Computed values

rVV10 gives Sn2Te3 in C2/m a cell volume per atom of 33.4 Å^3/atom. MACE-MPA-0 (machine-learned potential) predicts that LaFe2Ge2 in I4/mmm (-0.8% uniaxial strain along [100]) has a cell volume per atom of 17.7 Å^3/atom. DFT (LDA) predicts that Sr2PtH4 in I4/mmm has a cell volume per atom of 13.6 Å^3/atom. SevenNet-l3i5 (machine-learned potential) gives Nb4Rh in I4/m a cell volume per atom of 17.8 Å^3/atom. TPSS predicts that Zr4CN in Cmmm (-1% biaxial strain in the (010) plane) has a cell volume per atom of 16.4 Å^3/atom. DFT (PBEsol) predicts that Ba2TlSbO6 in I4/m (at 8 GPa) has a cell volume per atom of 14.0 Å^3/atom. DFT (r2SCAN) predicts that Ce4Mn4SiGe3 in I4mm (at 20 GPa) has a cell volume per atom of 16.3 Å^3/atom. MS-PBEl gives GaAl2N3 in P-3m1 (at 6 GPa) a cell volume per atom of 8.6 Å^3/atom. DFT (PBEsol) predicts that Sr3CaGe4 in Cm has a cell volume per atom of 27.0 Å^3/atom. hybrid DFT (HSE06) predicts that Ga2Se2Te in I41md (-2% uniaxial strain along [001]) has a cell volume per atom of 29.0 Å^3/atom. In experiments on unstrained Ga2Se2Te (I41md), the volume is 28.26 Å³/atom (diffraction). vdW-DF3-opt1 gives LaAlCN2O2 in P3m1 a cell volume per atom of 13.1 Å^3/atom. PET-MAD-S 1.6 (machine-learned potential) predicts that Sn3Sb2 in P-3m1 has a cell volume per atom of 30.7 Å^3/atom. PBEsol+D3(BJ) gives Mg3O2Se in Immm a cell volume per atom of 12.7 Å^3/atom. PET-OMAD-S+D3(BJ) (machine-learned potential) predicts that Al2B3N5 in Imm2 (-1% biaxial strain in the (001) plane) has a cell volume per atom of 7.4 Å^3/atom. DFT (LDA) predicts that stannite Cu2CdSnS4 (at 6 GPa) has a cell volume per atom of 18.9 Å^3/atom. PET-OMat-S (machine-learned potential) gives Ag2TiSeTe2 in Cmc21 a cell volume per atom of 30.0 Å^3/atom.